Calculated properties

Na₂TiO₂S (C2/c) / hybrid DFT (HSE06) / calculated Eg 3.89 eV
NiPtSi (P6̄2m) / DFT (r2SCAN) / calculated Eg 0.00 eV [lab value: band gap = 0 eV (metallic, no gap)]
AgZnF₃ (Pm3̄m) / DD-r2SCANH with spin-orbit coupling / calculated Eg 6.04 eV
PaCo₂Si₂ (P4/nmm) / DFT (r2SCAN) / calculated Eg 0.00 eV
Tl₂MnSnSe₄ (I4̄2m) / hybrid DFT (HSE06) / calculated Eg 1.04 eV
AgMn2BS4 (Pmn21) / DFT (r2SCAN) / calculated Eg 2.22 eV
KMgBi (P4/nmm) / DD-r2SCANH with spin-orbit coupling / calculated Eg 0.87 eV [lab value: band gap = 0.02 eV (single crystal, 5.2 K, scanning tunnelling spectroscopy)]
MnPt3O6 (Cmmm) / hybrid DFT (HSE06) / calculated Eg 1.28 eV
Lu3InN4 (Pm-3m) / hybrid DFT (HSE06) / calculated Eg 0.75 eV
Hg₂PtBr₆ (P1̄) / r2SCAN+rVV10 / calculated Eg 1.15 eV
HfAuAl (F4̄3m) / r2SCANh / calculated Eg 1.17 eV
Sc₂NiB₆ (Pmma) / DFT (PBE) / calculated Eg 0.00 eV
NpPt₂Ge₂ (Cmce) / DFT (r2SCAN) / calculated Eg 0.00 eV
Mn₃CrO₄ (P4̄2m) / r2SCAN+U / calculated Eg 0.07 eV
Ba₂Ag₆Al₁₁ (R3̄m) / DFT (r2SCAN) / calculated Eg 0.00 eV
HfTiSe₆ (Pm) / hybrid DFT (HSE06) / calculated Eg 0.71 eV
Gd₂CSe (P6₃mc) / DFT (PBE) / calculated Eg 0.16 eV
PbMg₂I₆ (P3̄1m) / HSE06+D3 / calculated Eg 3.68 eV
Tl₂Ag₂SiS₄ (Fddd) / hybrid DFT (HSE06) / calculated Eg 2.09 eV
NaHf₂AsS₃ (P1̄) / hybrid DFT (HSE06) / calculated Eg 1.25 eV
K2CeBr6 (C2/m) / hybrid DFT (HSE06) / calculated Eg 2.63 eV
Mg₂OsSi (P6₃/mmc) / DFT (r2SCAN) / calculated Eg 0.00 eV
CsCoO₂ (I4̄2d) / r2SCAN+U / calculated Eg 1.60 eV
double perovskite NaLa₂TaO₆ / hybrid DFT (HSE06) / calculated Eg 5.71 eV